Calculated properties

compound; symmetry; measured; theory; atomic volume [Å^3/atom]
Ga1 Pt3 Zn2 Zr3; Amm2; -; r2SCAN; 17.5
Ir2 Li1 Mg2 Zn3; C222; -; PET-OMAD-S (machine-learned potential); 14.2
At1 K2 La1 O6; Fm-3m; -; PET-MAD-S 1.6 (machine-learned potential); 16.5
Mg1 Na2 Se4 Zr1; P2/m; -; MACE-MPA-0 (machine-learned potential); 23.6
Al2 As2 Ga3 N3; Cm; -; PET-OMat-S (machine-learned potential); 15.3
NaCN₄H₃O; Pmma; volume = 10.64 Å³/atom (diffraction); r²SCAN+D3(BJ); 9.9
Sc4Ag2CuAl; R-3m; -; PET-OMat-S (machine-learned potential); 19.4
Au1 Cu3 Pd1; C2/c; -; SevenNet-l3i5 (machine-learned potential); 13.8
Mg3Zn3Se4O2; R32; -; PBEsol+D3; 19.3
Mg2Al2S3Te2; P-3m1; -; PET-MAD-S 1.6+D3(BJ) (machine-learned potential); 23.8
Ba5CaO6; C2/m; -; HSE06; 19.9
Mo1 Si1 V2; P4₂/mmc; -; HSE06; 13.2